{"formula": "cubic BaTiO3", "case": "under biaxial strain of +3% in the (001) plane", "xc": "PBE", "calculated minimum direct energy gap [eV]": 1.784, "experiment": "unstrained BaTiO3 (Pm-3m): band gap 3.41 eV (thermal gap from high-temperature equilibrium conductivity (above 600 C), conductivity minimum vs PO2)"}
{"formula": "ZrTaNb2N4", "sg": "Pmm2", "case": "under biaxial strain of -2% in the (001) plane", "xc": "r²SCAN", "distance from tantalum to the furthest atom in its first coordination sphere [angstrom]": 2.215, "strain perpendicular to the (001) plane [%]": 1.304}
{"formula": "AlH3", "sg": "Pnnm", "case": "-1% uniaxial strain along [100]", "xc": "SevenNet-0 (machine-learned potential)", "cell volume per atom [A^3/atom]": 9.8, "experiment": "unstrained AlH3 (Pnnm): volume 9.52 Å³/atom (293 K, diffraction)"}
{"formula": "In2PAs", "sg": "P-4m2", "xc": "PBE", "lowest zone-centre optic mode frequency (negative when imaginary) [cm^-1]": 57.60}